{"formula": "trigonal LiMnMo2ReO11", "sg": "P3, no. 143", "xc": "r²SCAN+U", "calculated density [g cm⁻³]": 3.05, "energy above the lowest-energy combination of other phases [meV/atom]": 42}
{"formula": "orthorhombic Sr2CrO3", "sg": "Immm, no. 71", "xc": "DFT (r2SCAN)", "net magnetic moment μ [μB per atom]": 0.0}
{"formula": "cubic Na3SbSe4", "measured": "volume 26.38 Å³/atom (diffraction)", "xc": "AFQMC on the volume (with the RPA's size correction and r²SCAN+rVV10's curve)", "V0 (AFQMC) [Å3/atom]": 25.74, "AFQMC bulk modulus [GPa]": 23}
{"formula": "orthorhombic CsPbBr3", "sg": "Cmcm, no. 63", "measured": "CsPbBr3 (Pnma): volume 39.66 Å³/atom (293 K, diffraction)", "xc": "r²SCAN+rVV10", "V/N [Å3/atom]": 37}
{"formula": "monoclinic CuCl2", "sg": "C2/c, no. 15", "measured": "CuCl2 (C2/m): density 3.39 g/cm³ (293 to 298 K)", "xc": "r²SCAN+rVV10", "calculated density [g cm⁻³]": 3.67}
{"formula": "tetragonal La2Au2Cd", "sg": "P4/mbm, no. 127", "xc": "DFT (r2SCAN)", "K0 [GPa]": 70}
{"formula": "SrSmAlO4", "sg": "I4mm", "xc": "DFT (r2SCAN)", "V/N [Å3/atom]": 12}
{"formula": "trigonal Y2CBr2", "sg": "P-3m1, no. 164", "xc": "r²SCAN+rVV10", "calculated energy band gap [eV]": 1.1}
{"formula": "orthorhombic RbMn4AsSe3", "sg": "Amm2, no. 38", "xc": "DFT (r2SCAN)", "ΔEf [eV per atom]": -0.9}
{"formula": "orthorhombic CaLuCuFeO5", "sg": "Pmmm, no. 47", "xc": "r²SCAN+U", "calculated density [g cm⁻³]": 6.48, "energy above the lowest-energy combination of other phases [meV/atom]": 260}
{"formula": "hexagonal U3Rh2PtZn3", "sg": "P-62m, no. 189", "xc": "DFT (r2SCAN)", "remark": "the magnetic order is undecided", "net magnetic moment μ [μB per atom]": 0.0}
{"formula": "monoclinic LuThPt2", "sg": "C2/m, no. 12", "xc": "DFT (r2SCAN)", "calculated density [g cm⁻³]": 14.57, "energy above the lowest-energy combination of other phases [meV/atom]": -8, "E_coh per atom [eV per atom]": 6.76, "DOS at EF [per eV per atom]": 0.62}
{"formula": "tetragonal KAuO", "sg": "I4/mmm, no. 139", "xc": "DFT (PBE)", "calculated energy band gap [eV]": 1.5}
{"formula": "orthorhombic TiIrAl", "sg": "Pnma, no. 62", "xc": "DFT (PBE)", "V/N [Å3/atom]": 16}
{"formula": "hexagonal K3CuZn2As3", "sg": "P-62m, no. 189", "xc": "DFT (r2SCAN)", "net magnetic moment μ [μB per atom]": 0.0}
{"formula": "rhombohedral Th2NbVN6", "sg": "R3, no. 146", "xc": "DFT (r2SCAN)", "ΔEf [eV per atom]": -1.5}
{"formula": "Hf2OF6", "sg": "I4/mmm", "xc": "DFT (PBE)", "calculated energy band gap [eV]": 4.5}
{"formula": "Ba2Ag2PdS4", "sg": "C2/m", "xc": "r²SCAN+rVV10", "calculated density [g cm⁻³]": 4.70, "energy above the lowest-energy combination of other phases [meV/atom]": 121, "E_coh per atom [eV per atom]": 4.18}
{"formula": "orthorhombic NaScI4", "sg": "Cmcm, no. 63", "xc": "hybrid DFT (HSE06)", "calculated direct band gap [eV]": 3.87}
{"formula": "P2NH2S3", "sg": "P1", "xc": "r²SCAN+D4", "ΔEf [eV per atom]": -0.3}
{"formula": "Rb2Cu2TiSe4", "sg": "P222", "xc": "hybrid DFT (HSE06)", "calculated direct band gap [eV]": 2.34}
{"formula": "rhombohedral NaNi2O4", "sg": "R-3m, no. 166", "xc": "r²SCAN+rVV10", "net magnetic moment μ [μB per atom]": 0.0}
{"formula": "Ag2AuAsS4", "sg": "Pmn21", "xc": "r²SCAN+rVV10", "V/N [Å3/atom]": 22}
{"formula": "monoclinic KFeAs2", "sg": "P21/m, no. 11", "xc": "DFT (r2SCAN)", "calculated density [g cm⁻³]": 4.18, "E_coh per atom [eV per atom]": 3.18, "DOS at EF [per eV per atom]": 0.19}
{"formula": "orthorhombic Lu5Nb3Ir6B4", "sg": "Pmmm, no. 47", "xc": "DFT (r2SCAN)", "net magnetic moment μ [μB per atom]": 0.0}
{"formula": "RbClO4", "sg": "I41/amd", "measured": "RbClO4 (Pnma): formation enthalpy -0.7552 eV/atom (298 K)", "xc": "DFT (r2SCAN)", "ΔEf [eV per atom]": -0.7}
{"formula": "Zr2Mo3Al", "sg": "P63/mmc", "xc": "DFT (r2SCAN)", "exothermicity of the F2 uptake reaction [eV per molecule]": 9.97, "F2 mass uptake (step 1) [%]": 30.6}
{"formula": "rhombohedral Tl3SbS3", "sg": "R3m, no. 160", "xc": "DFT (PBE)", "ΔEf [eV per atom]": -0.3}
{"formula": "orthorhombic BaSr2Au2As2", "sg": "Immm, no. 71", "xc": "DFT (PBE)", "ΔEf [eV per atom]": -0.9}
{"formula": "orthorhombic Ta2NbAu", "sg": "Ama2, no. 40", "xc": "DFT (r2SCAN)", "ΔEf [eV per atom]": -0.1}
{"formula": "tetragonal Li8CeC", "sg": "P4/nmm, no. 129", "xc": "DFT (r2SCAN)", "ΔEf [eV per atom]": 0.0}
{"formula": "monoclinic NaNbV2O6", "sg": "C2/m, no. 12", "xc": "r²SCAN+U", "calculated direct band gap [eV]": 1.32}